Computed values

formula & space group & system & theory & remark & result & expt. \\
\hline
zircon-type O4SiZr & - & - & HSE & - & formation enthalpy -3.29 eV/atom & formation enthalpy = -2033.4 kJ/mol (zircon) \\
Y2AgTe & Cmcm & - & r²SCAN+rVV10 & - & lowest antisite pair formation energy 0.98 eV & - \\
orthorhombic C2Cr2V & Cmcm & - & r²SCAN & - & formation enthalpy -0.17 eV/atom & - \\
monoclinic MgO16Se16Zn31(1 1 -1) surface & C2 & - & r²SCAN & - & surface energy 0.59 J m-2 & - \\
monoclinic Dy5Se7 & C2/m & - & r²SCAN+rVV10 & - & V/N 25.4 Å3/atom & - \\
tetragonal Fe47Ge16Zn & I4/mmm & - & r²SCAN & - & formation enthalpy -0.07 eV/atom & - \\
RhAs2 & P21/c & - & r²SCAN & - & elastic shear modulus 92 GPa; tensile modulus 228 GPa & - \\
ZnNiAs2O7 & P21/c & neutral O vacancy, O-rich & r²SCAN+U & - & E_f 2.34 eV & - \\
monoclinic BiIn3Se & P2_1/m & - & HSE & - & calculated band gap 0.00 eV & - \\
B4PF9 & Pnma & - & r²SCAN+rVV10 & - & depth of the in-gap state of the self-trapped hole 2.33 eV; self-trapping energy for holes 0.99 eV & - \\
tetragonal AsKMg & P4/nmm & - & HSE & - & calculated band gap 2.03 eV & - \\
cubic NiU & I2_13 & - & r²SCAN & - & net magnetization 0.55 μB per atom & - \\
triclinic Ca16O32RuSi7(0 1 0) surface & P1 & - & r²SCAN & may be polar & surface energy 1.05 J m-2 & - \\
trigonal Al6OZr10 & P-31m & - & r²SCAN & - & density ρ 5.49 g/cm³; decomposition energy (negative if stable) 42 meV atom⁻¹; atomisation energy per atom 5.51 eV/atom; density of states at the Fermi level 0.83 per eV per atom & - \\
orthorhombic CaLu2O4 & Cmcm & - & r²SCAN & - & elastic shear modulus 70 GPa; tensile modulus 180 GPa & - \\
melilite-type O7Si2Sr2Zn & - & - & r²SCAN & - & degree of elongation of the equilibrium particle shape 1; flatness of the Wulff polyhedron 1.35; fraction of the Wulff shape covered by the predominant {hkl} family 45 %; mean surface energy of the equilibrium morphology 1.09 J m-2; nanoparticle formation energy (size 5 nm) -2.901 eV/atom; Wulff crystal sphericity 0.94 & - \\
triclinic Ag2CuO4P & P1 & - & HSE & - & calculated minimum direct band gap 2.22 eV; calculated band-gap energy (incl. SOC) 1.60 eV & - \\
orthorhombic Ca23O32PdZr4 & Cmmm & - & r²SCAN0 & - & calculated band gap 4.30 eV & - \\
Mo6GaGe & Pm-3 & - & r²SCAN & - & net magnetization 0.00 μB per atom & - \\
CaCu9Sn4 & I4/mcm & - & r²SCAN & - & formation enthalpy -0.12 eV/atom & - \\
wolframite-type MgO4W & - & - & HSE & - & calculated minimum direct band gap 4.93 eV & band gap = 4.95 eV (77 K, excitation threshold of thermally stimulated luminescence) \\
Sr3Rh2Sn7 & Cmmm & (021) surface & r²SCAN & - & surface energy 0.72 J m-2 & - \\
triclinic Li2O7W2 & P-1 & - & HSE & - & calculated minimum direct band gap 5.30 eV; density ρ 5.98 g/cm³; decomposition energy (negative if stable) 7 meV atom⁻¹ & band gap = 4.03 eV (powder, UV-Vis diffuse reflectance) \\
Ca2CoRu3B4 & C2 & (11-1) surface, no spin & r²SCAN & - & surface energy 1.62 J m-2 & - \\